{"compound": "Si4C2ON2", "space_group": "Pnma", "method": "diffusion Monte Carlo on cohesion (with LDA's fixed nodes)", "cohesive energy by diffusion Monte Carlo [eV per atom]": 6.19}
{"compound": "Li3CuMn8O16", "space_group": "Pmm2", "method": "r²SCAN+U", "remark": "the magnetic order is undecided", "largest atomic moment [μB]": 3.43, "magnetisation [T]": 0.82, "lead of parallel spins over the best other order [meV per magnetic atom]": -2}
{"compound": "TeO2", "space_group": "I-42d", "system": "(101) surface", "method": "r²SCAN+rVV10", "surface energy [J/m2]": 0.46}
{"compound": "BaCr2SnS5", "space_group": "P-1", "method": "r²SCAN", "density [g/cm³]": 3.93, "energy above competing phases [meV/atom]": 32, "cohesive energy [eV/atom]": 4.24}
{"compound": "Mg14ZnFeO16", "space_group": "Pmmm", "method": "r²SCAN+U", "calculated band gap [eV]": 3.16}
{"compound": "NiSi2Se5F", "space_group": "P1", "method": "r²SCAN+rVV10", "largest atomic moment [μB]": 0.63, "magnetisation [T]": 0.00, "size of the spin polarisation at Fermi level [%]": 38}
{"compound": "Ni5PtO8", "space_group": "Immm", "method": "r²SCAN+U", "largest atomic moment [μB]": 1.68, "magnetisation [T]": 0.00, "lead of parallel spins over the best other order [meV per magnetic atom]": -93}
{"compound": "TlNi2Te2", "space_group": "I4/mmm", "system": "(102) slab", "method": "r²SCAN", "surface energy [J/m2]": 0.23}
{"compound": "NaHf2O3(BO3)", "space_group": "P21/c", "method": "r²SCAN", "density [g/cm³]": 7.23, "cohesive energy [eV/atom]": 6.93}
{"compound": "CaIn2TiO6", "space_group": "P42/mnm", "method": "r²SCAN", "volume [Å³/atom]": 12.9}
{"compound": "Fe3GaO4F4", "space_group": "P21/m", "method": "r²SCAN+U", "shear modulus [GPa]": 67, "Young's modulus [GPa]": 174}
{"compound": "Gd2Mg2O5", "space_group": "P-3m1", "method": "r²SCAN", "volume [Å³/atom]": 13.0}
{"compound": "Mn2MoN3", "space_group": "Cm", "method": "r²SCAN", "net magnetic moment [μB/atom]": 0.00}
{"compound": "YIr2O6", "space_group": "P-31m", "method": "HSE06", "calculated band gap [eV]": 0.81}
{"compound": "Hf3B", "space_group": "Pnma", "method": "r²SCAN", "density [g/cm³]": 12.67, "energy above competing phases [meV/atom]": 97, "cohesive energy [eV/atom]": 6.62, "states at Fermi level [per eV per atom]": 0.76}
{"compound": "Fe2TeI3", "space_group": "Cm", "method": "r²SCAN+U+rVV10", "calculated band gap [eV]": 0.56}
{"compound": "Cu2GeSb2S6", "space_group": "P-42m", "method": "optB86b-vdW", "volume [Å³/atom]": 23.6}
{"compound": "NiCO3", "space_group": "P6322", "method": "HSE06", "calculated least direct gap [eV]": 5.03, "density [g/cm³]": 4.25, "energy above competing phases [meV/atom]": 83, "experiment": "NiCO3 (gaspeite, R-3c): density 4.388 g/cm³"}
{"compound": "SrZrO3", "space_group": "R-3", "method": "r²SCAN", "bulk modulus [GPa]": 125, "experiment": "SrZrO3 (Pnma): bulk modulus 157 GPa (powder, quoted from McKnight et al. and Knight and Bull)"}
{"compound": "Mn3FeGe3", "space_group": "Cmc21", "method": "r²SCAN", "volume [Å³/atom]": 15.0}
{"compound": "AcMnN2", "space_group": "Cmce", "method": "r²SCAN", "shear modulus [GPa]": 54, "Young's modulus [GPa]": 140}
{"compound": "TiO2", "space_group": "P42/nmc", "system": "(100) slab", "method": "r²SCAN", "remark": "perhaps lowered by a distortion", "surface energy [J/m2]": 0.89, "experiment": "TiO2 (rutile, P42/mnm): mean surface energy 2.2 J/m² (anhydrous surface)"}
{"compound": "MnCoAsF", "space_group": "P4mm", "method": "r²SCAN+rVV10", "density [g/cm³]": 6.34, "energy above competing phases [meV/atom]": 86, "cohesive energy [eV/atom]": 4.29, "states at Fermi level [per eV per atom]": 0.29}
{"compound": "MgAgGa3Sb4", "space_group": "P-43m", "method": "r²SCAN+rVV10", "density [g/cm³]": 5.44, "energy above competing phases [meV/atom]": 154, "cohesive energy [eV/atom]": 2.88, "states at Fermi level [per eV per atom]": 0.04}
{"compound": "RuSnSi2As5", "space_group": "Pca21", "method": "r²SCAN+rVV10", "density [g/cm³]": 5.87, "energy above competing phases [meV/atom]": 73, "cohesive energy [eV/atom]": 4.06, "states at Fermi level [per eV per atom]": 0.11}
{"compound": "YCo3Si", "space_group": "P4/nmm", "method": "r²SCAN", "formation energy [eV/atom]": -0.39}
{"compound": "LiCdZnInTe4", "space_group": "I-4", "method": "HSE06", "calculated band gap [eV]": 2.05}
{"compound": "TiMoMnRu3Ga2", "space_group": "Cmme", "system": "(100) slab", "method": "PBEsol", "surface energy [J/m2]": 2.48}
{"compound": "YPd4Ga3", "space_group": "P63/mmc", "system": "(11-20) slab", "method": "r²SCAN", "work function [eV]": 4.27}
{"compound": "spinel MgAl2S4", "method": "r²SCANh", "calculated band gap [eV]": 3.59, "experiment": "MgAl2S4 (Pnma): band gap 4.33 eV (single crystal, 13 K, optical absorption)"}
{"compound": "NiAl3O5", "space_group": "P2/m", "method": "r²SCAN+U", "largest atomic moment [μB]": 1.04, "magnetisation [T]": 0.00, "lead of parallel spins over the best other order [meV per magnetic atom]": -7}
{"compound": "ScZr8Co9Ni3Sn9", "space_group": "P31m", "method": "r²SCAN", "shear modulus [GPa]": 77, "Young's modulus [GPa]": 192}